Calculations on NaLi2Mg2H7 (space group I4/mmm) with r2SCAN yield a mean atomic volume of 10.2 Å³/atom. With r2SCAN, we obtain for FeHfF6 (space group P-1) a mean atomic volume of 15.1 Å³/atom. With PBE, we obtain for Mg2Hf3Ta2O13 (space group C2/m) a mean atomic volume of 13.5 Å³/atom. Calculations on zinc molybdate (space group P3121) with r2SCAN+D4 yield a mean atomic volume of 17.3 Å³/atom. Experiment gives ZnMoO4 (P-1) a volume of 14.27 Å³/atom (diffraction). Calculations on NaTh7 (space group Fm-3m) with r2SCAN+rVV10 yield a mean atomic volume of 31.0 Å³/atom. With HSE06, we obtain for lithium aluminum disulfide (space group R-3m) a mean atomic volume of 15.8 Å³/atom. With PBE, we obtain for Na4B2O3Te2 (space group P321) a mean atomic volume of 19.5 Å³/atom. Calculations on Ba3NbVO8 (space group R3m) with r2SCAN yield a mean atomic volume of 16.7 Å³/atom. Calculations on Cs3Mn2Fe4As6 (space group Immm) with PBE yield a mean atomic volume of 24.4 Å³/atom. Calculations on PtBrCl (space group Pmn21) with r2SCAN+rVV10 yield a mean atomic volume of 24.4 Å³/atom. Calculations on Na4Fe3O8 (space group R-3m) with r2SCAN+U yield a mean atomic volume of 10.8 Å³/atom. With r2SCAN, we obtain for KNaPdTe2 (space group Pmmn) a mean atomic volume of 30.0 Å³/atom. Calculations on PdHg (space group P-43m) (spin polarization neglected) with r2SCAN yield a mean atomic volume of 19.2 Å³/atom. In the lab, PdHg (P4/mmm) shows a volume of 16.91 Å³/atom (diffraction). With r2SCAN, we obtain for NiPS (space group C2/c) a mean atomic volume of 16.3 Å³/atom. When NiPS (P213) is measured, the volume is 14.16 Å³/atom (diffraction). Calculations on Zr5Sn3Ge (space group P63/mcm) with r2SCAN yield a mean atomic volume of 21.5 Å³/atom. With r2SCANh, we obtain for Li2SrTiO4 (space group I-4) a mean atomic volume of 13.5 Å³/atom. With r2SCAN, we obtain for NiPdGe (space group P4/nmm) a mean atomic volume of 13.5 Å³/atom. Calculations on Be2BrCl3 (space group P21) with HSE06 yield a mean atomic volume of 27.3 Å³/atom. With r2SCAN+U, we obtain for MnCr2O7 (space group R-3) a mean atomic volume of 16.6 Å³/atom. With r2SCAN+rVV10, we obtain for WO2Br2 (space group Fmm2) a mean atomic volume of 22.2 Å³/atom. Calculations on cesium thorate (space group Cmc21) with r2SCAN+rVV10 yield a mean atomic volume of 24.6 Å³/atom. Calculations on Pb2MoO5 (space group C2/m) with r2SCAN yield a mean atomic volume of 17.5 Å³/atom. In experiments on Pb2MoO5 (C2/m), the volume is 17.19 Å³/atom (293 K, diffraction). Calculations on BaBe3Te4 (space group Ama2) with r2SCAN+rVV10 yield a mean atomic volume of 27.7 Å³/atom. With r2SCAN+U, we obtain for Na2MnGeO4 (space group Pc) a mean atomic volume of 13.9 Å³/atom.